Calculated properties

At the DFT (PBEsol) level, CdTi4P4S [No. 139] (at a pressure of 8 GPa) shows a volume of 17.0 Å³/atom.
At the PET-MAD-S 1.6+D3(BJ) (machine-learned potential) level, In2GaAl2P5 [No. 160] (+0.5% biaxial strain parallel to (10-10)) shows a volume of 22.3 Å³/atom.
When unstrained CsI (Pm-3m) is measured, the volume is 47.62 Å³/atom (diffraction). According to DFT (PBE), cubic CsI (-2.4% biaxial strain parallel to (110)) has a volume of 49.4 Å³/atom.
Measurements on unstrained CdTe (F-43m) find a volume of 34.01 Å³/atom (diffraction). According to Stillinger-Weber (force field), cinnabar-type CdTe (+1.5% biaxial strain parallel to (0001)) has a volume of 33.0 Å³/atom.
In experiments on Ga2S3 (Cc), the volume is 21.34 Å³/atom (294 K, diffraction). According to DFT (PBEsol), Ga2S3 [No. 167] has a volume of 18.2 Å³/atom.
At the PBE+D3(BJ) level, NbSnS3Se [No. 156] shows a volume of 21.3 Å³/atom.
At the GFN1-xTB (tight binding) level, Ga5AlN6 [No. 156] shows a volume of 12.9 Å³/atom.
According to RPBE, RuGe [No. 221] has a volume of 14.3 Å³/atom.